## Li2Ba3 in R-3
r2SCAN results
mean atomic volume: 50.5 Å^3/atom

## Cs3SbO in P-4m2
r2SCAN+rVV10 results
mean atomic volume: 39.1 Å^3/atom

## SrZr4N5 in C2/m
PBEsol results
mean atomic volume: 12.7 Å^3/atom

## AgIn27As27I in R3
HSEsol results
mean atomic volume: 27.6 Å^3/atom

## La3Zn3HfTaO12 in Ia-3
r2SCAN results
mean atomic volume: 13.5 Å^3/atom

## Ta3Re4Al in I4/mmm
PBEsol results
mean atomic volume: 15.5 Å^3/atom

## AlIrV2O8 in C2/m
r2SCAN+U results
mean atomic volume: 11.5 Å^3/atom

## ZnCoS2 in I-42d
r2SCAN results
mean atomic volume: 18.8 Å^3/atom

## Na6HfSn2S9 in C2/m
r2SCAN+rVV10 results
mean atomic volume: 20.7 Å^3/atom

## HgTe7 in P3121
r2SCAN+rVV10 results
mean atomic volume: 33.4 Å^3/atom

## TaMnB in Pnma
r2SCAN results
mean atomic volume: 11.3 Å^3/atom

## NiCr7N8 in P4/mmm
r2SCAN results
mean atomic volume: 8.8 Å^3/atom

## BaSnN2 in Cmce
r2SCAN+rVV10 results
mean atomic volume: 19.4 Å^3/atom

## Mn3Fe4Co9 in Pm-3m
r2SCAN results
mean atomic volume: 11.6 Å^3/atom

## D019 Zr3Al
r2SCAN results
mean atomic volume: 21.1 Å^3/atom
measured: Zr3Al (Pm-3m): volume = 21.18 Å³/atom (diffraction)

## Sr3AlO4F in Pnma
r2SCAN+rVV10 results
mean atomic volume: 14.4 Å^3/atom

## CaHf3O7 in R-3m
r2SCAN results
mean atomic volume: 11.6 Å^3/atom

## Pb2HfO6 in Pbcn
HSE06 results
mean atomic volume: 13.1 Å^3/atom

## Na2Y2CuHg2 in I4/mmm
r2SCAN+rVV10 results
mean atomic volume: 24.8 Å^3/atom

## TiSnO3 in P21/c
HSE06 results
mean atomic volume: 14.1 Å^3/atom

## LiCdAlTe3 in C222_1
r2SCAN+rVV10 results
mean atomic volume: 31.2 Å^3/atom

## Zr3GeO in Cmcm
r2SCAN results
mean atomic volume: 16.8 Å^3/atom

## Ra2Ga2Se5 in Pbca
r2SCAN+rVV10 results
mean atomic volume: 30.2 Å^3/atom

## Co21Cu6Al23Si4 in P-43m
r2SCAN results
mean atomic volume: 11.6 Å^3/atom